{"formula": "rocksalt InN", "case": "-1.6% uniaxial strain along [001]", "measured": "InN (F-43m): highest zone-centre phonon 457 cm⁻¹ (film, Raman scattering)", "xc": "PBE", "remark": "without LO-TO splitting", "highest-frequency Γ mode without LO–TO splitting [cm-1]": 311}
{"formula": "SiGe", "sg": "Imm2", "case": "-0.8% uniaxial strain along [100]", "xc": "GFN1-xTB (tight binding)", "E(ε) − E(0) [meV per atom]": 0.498, "tension-positive uniaxial stress [GPa]": -0.870}
{"formula": "scandium ruthenium iron oxide (ScRuFe2O6)", "sg": "R3", "case": "+2.25% shear strain between [0001] and [11-20]", "xc": "SevenNet-l3i5 (machine-learned potential)", "E(ε) − E(0) [meV per atom]": 0.841, "shear stress [GPa]": 1.061}
{"formula": "Ta2Mo2SeTe7", "sg": "Pm", "xc": "optB88-vdW", "average DOS within approximately ±0.4 eV of the Fermi level [states/eV per atom]": 0.469}
{"formula": "MnFeCo3Ni3 intermetallic", "sg": "P-4m2", "xc": "PBEsol", "ΔHf [eV/atom]": -0.01}
{"formula": "fluorite CeO2", "case": "-0.5% biaxial strain in the (001) plane", "measured": "unstrained CeO2 (cubic, Fm-3m): density 7.13 g/cm³ (polycrystal, 294 K)", "xc": "PBEsol", "crystal density [g/cm3]": 7.320, "⟨dNN⟩ [Å]": 2.332, "minimum first-shell distance around O [Å]": 2.332, "maximum first-shell O–neighbour separation r_max [Å]": 2.332, "strain perpendicular to the (001) plane [%]": 0.312}
{"formula": "SnSb2Te4", "case": "isolated sheet, +0.8% biaxial strain in its plane", "xc": "HSE06", "remark": "doubtful: the step to a band edge, which was taken from another method's bands, may not hold here", "calculated band gap [eV]": 0.88}
{"formula": "Li3SbO4", "sg": "Pmn21", "case": "on the lattice of Li3AsO4", "xc": "TPSS", "calculated direct gap Eg,dir [eV]": 2.996}
{"formula": "lead hafnium titanium oxide (Pb2HfTiO6)", "sg": "I4mm", "xc": "PBEsol", "a [Å]": 5.656, "c [Å]": 8.186, "crystal density [g/cm3]": 9.342, "⟨dNN⟩ [Å]": 2.059}
{"formula": "TaVO5", "sg": "I4mm", "case": "at 16 GPa", "xc": "PBE", "calculated direct gap Eg,dir [eV]": 0.352}
{"formula": "gallium aluminum nitride (Ga5AlN6)", "sg": "P3m1", "case": "-1.2% biaxial strain in the (10-10) plane", "xc": "PBE", "V/N [A^3/atom]": 11.4}
{"formula": "IrNi2Cu2Al5 intermetallic", "sg": "Cm", "case": "+1% biaxial strain in the (001) plane", "xc": "PET-OMat-S (machine-learned potential)", "E(ε) − E(0) [meV per atom]": 2.118, "half-trace of the in-plane stress tensor (compression negative) [GPa]": 2.452}
{"formula": "strontium hafnium titanium oxide (Sr2HfTiO6)", "sg": "P4/mmm", "xc": "RPBE", "ΔHf [eV/atom]": -3.26}
{"formula": "Ga", "sg": "Cmce", "case": "+1% uniaxial strain along [010]", "measured": "unstrained Ga (Cmce): volume 19.59 Å³/atom (diffraction)", "xc": "PET-OMat-S (machine-learned potential)", "V/N [A^3/atom]": 20.3}
{"formula": "Nb7V", "sg": "P2/m", "case": "+0.8% uniaxial strain along [010]", "xc": "GFN1-xTB (tight binding)", "V/N [A^3/atom]": 17.7}
{"formula": "BP2N", "sg": "Pmm2", "xc": "PBE", "ΔHf [eV/atom]": 0.35}